Computed values

- In$_2$CO (No. 187): DFT-PBEsol density 6.973 g/cm^3, average nearest-neighbor distance 2.234 angstrom, lattice constant a 3.870 angstrom, unit-cell parameter c 4.730 angstrom, mean distance d$_{avg}$ of the 5 nearest atoms from the In site 2.287 angstrom
- Ta$_5$CN$_4$ (No. 166), at a pressure of 4.5 GPa: DFT-PBEsol lattice constant a 3.099 angstrom, unit-cell parameter c 37.83 angstrom, density 15.40 g/cm^3, average nearest-neighbor distance 2.174 angstrom, minimum first-shell distance around Ta 2.163 angstrom, maximum first-shell bond length around tantalum 2.240 angstrom
- scandium sesquitelluride, 2D slab: DFT-PBEsol average in-plane Young's modulus Y$_{2D}$ 66.25 N/m
- Sr2HfTiO6 (I4/m), +2% uniaxial strain along [110], other dimensions held: DFT-PBE average nearest-neighbor distance 2.134 angstrom, minimum first-shell distance around Hf 2.078 angstrom, maximum first-shell bond length around hafnium 2.106 angstrom
- intermetallic AlGaBi$_2$ (No. 156): DFT-PBE atomic volume 33.4 Å³/atom
- BaHf$_3$O$_6$ (barium hafnium oxide) (No. 155): DFT-PBEsol atomic volume 13.3 Å³/atom
- TaNbSe5 (Pmm2): DFT-PBEsol atomic volume 30.9 Å³/atom
- low quartz (silicon(IV) oxide): DFT (LDA) computed E$_{gap}$ 5.76 eV [observed: band gap = 9.0 eV (quartz, approximate)]
- anatase TiO2 (I41/amd): DFT-PBE min. optical phonon freq. at Γ (imag. as negative) 119.3 cm-1
- Sn2Ge5Si (R3m), -1% biaxial strain in the (0001) plane: GFN1-xTB (tight binding) E$_{strained}$ − E$_{unstrained}$ 1.577 meV per atom, mean biaxial stress (tension positive) -0.895 GPa
- GeSi15 (Amm2), +1.5% biaxial strain in the (010) plane: DFT-r2SCAN hole effective mass (harmonic mean over directions) 0.215 m₀, E$_{strained}$ − E$_{unstrained}$ 6.089 meV per atom, mean biaxial stress (tension positive) 3.178 GPa
- AlGaO$_3$ (aluminum gallium oxide) (No. 161), +1% strain applied along the [0001] axis: DFT (LDA) atomic volume 8.9 Å³/atom
- Cu$_2$InGaO$_4$ (copper indium gallium oxide) (No. 164), (0001) biaxial strain, ε = -2.4%: DFT-PBE computed smallest direct gap 0.905 eV
- ilmenite sodium metaantimonate (No. 148): DFT-r2SCAN (remark: doubtful) hole effective mass (harmonic mean over directions) 4.285 m₀
- Ni$_2$OSCl$_2$ (No. 25): rev-vdW-DF2 density of states N(E) averaged over approximately E$_F$ ± 0.2 eV 0.464 states/eV per atom, spin polarisation near the Fermi level 30.15 %, maximum spin magnetic moment on a single atom 0.351 Bohr magnetons
- wurtzite GaSb (P63mc): DFT-PBE E$_{form}$ -0.16 eV atom⁻¹ [observed: GaSb (F-43m): formation enthalpy = -41.9 kJ/mol]
- PbBi2RuO6 (Pmm2), at 8 GPa: optB86b-vdW density of states N(E) averaged over approximately E$_F$ ± 0.2 eV 0.319 states/eV per atom
- Y2ScAsN4 (Pmm2), at 2 GPa: DFT-PBE lattice constant a 3.916 angstrom, b 4.741 angstrom, unit-cell parameter c 6.624 angstrom, density 4.776 g/cm^3, average nearest-neighbor distance 2.198 angstrom, minimum first-shell distance around N 2.157 angstrom
- manganese gallium nitride (No. 221), spin-unpolarized: DFT-PBEsol (remark: doubtful: it includes the strain energy of another functional's geometry) ΔE vs. FM start 101.9 meV per Mn atom
- NbN (I41md), -2.25% biaxial strain in the (001) plane, other dimensions held: DFT-PBE (remark: without LO-TO splitting) maximum zone-center phonon frequency (no LO-TO splitting) 597 cm-1
- Hf$_2$NbTiO$_8$ (hafnium niobium titanium oxide) (No. 121): WC total magnetic moment per atom 0.08 μB per atom
- LiCrAsBr (No. 156): DFT-PBE total magnetic moment per atom 0.75 μB per atom
- intermetallic MnFeNi$_6$ (No. 65): DFT-PBEsol density of states N(E) averaged over approximately E$_F$ ± 0.4 eV 0.843 states/eV per atom, spin polarisation near the Fermi level -18.10 %, maximum spin magnetic moment on a single atom 3.119 Bohr magnetons
- Nb$_2$CSb (No. 194), with the lattice vectors of Nb$_2$CAs: DFT-r2SCAN (remark: without LO-TO splitting) maximum zone-center phonon frequency (no LO-TO splitting) 665 cm-1